Simulation summary

MnCo in Pmma, #51, (001) in-plane biaxial strain of +1%
functional: DFT-HSE06
density of states within about 0.2 eV of the Fermi energy: 0.441 states/eV per atom
average Fermi velocity: 5.650 10⁵ m/s
E(ε) − E(0): 4.194 meV/atom
average in-plane stress (tensile positive): 6.564 GPa

Ag in Fm-3m, +2% uniaxial strain along [110]
functional: WC
density of states within about 0.2 eV of the Fermi energy: 0.260 states/eV per atom
average Fermi velocity: 14.46 10⁵ m/s
isotropically averaged Drude plasma energy: 9.267 eV
orientation-averaged ρλ product: 8.425 10⁻¹⁶ Ω m²
E(ε) − E(0): 1.381 meV/atom
applied uniaxial stress (σ > 0 for tension): 1.636 GPa
measured: unstrained Ag (Fm-3m): plasma energy 8.9 eV (Drude fit to optical data)

Sc2Te2S in R-3m
functional: vdW-DF-cx
density of states within about 0.2 eV of the Fermi energy: 0.109 states/eV per atom

Ta3Ru in P4/mmm
functional: DFT-r2SCAN
density of states within about 0.2 eV of the Fermi energy: 0.374 states/eV per atom
average Fermi velocity: 6.191 10⁵ m/s

W$_2$N in R$\bar{3}$m, #166, at 8 GPa
functional: r2SCAN+SOC
density of states within about 0.2 eV of the Fermi energy: 0.525 states/eV per atom
average Fermi velocity: 3.988 10⁵ m/s

YAlSi in I4$_1$md, #109
functional: DFT (LDA)
density of states within about 0.2 eV of the Fermi energy: 0.135 states/eV per atom

Ti$_4$VPd$_3$ in P4/mmm, #123
functional: DFT-HSE06
density of states within about 0.2 eV of the Fermi energy: 0.758 states/eV per atom

NbNi6Ga in P4/mmm
functional: WC
density of states within about 0.2 eV of the Fermi energy: 0.218 states/eV per atom

ZrV4W in F-43m
functional: r2SCAN+rVV10
density of states within about 0.2 eV of the Fermi energy: 1.437 states/eV per atom

HfV3C2N2 in P3m1, on the lattice of HfTa3C2N2
functional: DFT-PBEsol
density of states within about 0.2 eV of the Fermi energy: 0.707 states/eV per atom
spin polarization near the Fermi level: 19.15 %
largest on-site spin moment: 0.610 Bohr magnetons

MgMnCo$_2$ in P4/mmm, #123
functional: r2SCAN+SOC
density of states within about 0.2 eV of the Fermi energy: 0.868 states/eV per atom
largest on-site spin moment: 2.636 Bohr magnetons
largest orbital moment magnitude on any atom: 0.023 Bohr magnetons

YRuCu in Imma, +2% biaxial strain in the (001) plane
functional: HISS
density of states within about 0.2 eV of the Fermi energy: 0.454 states/eV per atom
E(ε) − E(0): 8.300 meV/atom
average in-plane stress (tensile positive): 3.875 GPa

LaScSe2 in R-3m
functional: DFT-HSE06
density of states within about 0.2 eV of the Fermi energy: 0.412 states/eV per atom
average Fermi velocity: 6.688 10⁵ m/s

ordered PbGe$_{0.5}$Sn$_{0.5}$ in Pmm2, #25, at 4.5 GPa
functional: DFT-r2SCAN
density of states within about 0.2 eV of the Fermi energy: 0.178 states/eV per atom

ordered CGe$_{0.5}$Si$_{0.5}$ in P3m1, #156
functional: DFT-r2SCAN
density of states within about 0.2 eV of the Fermi energy: 0.183 states/eV per atom

ordered Hf$_{0.5}$Zr$_{0.5}$Ni$_2$B$_2$ in Cmmm, #65, [001], [010] shear strain component = +3.6%
functional: DFT-HSE06
density of states within about 0.2 eV of the Fermi energy: 0.338 states/eV per atom
E(ε) − E(0): 7.281 meV/atom
shear component of the stress tensor: 6.295 GPa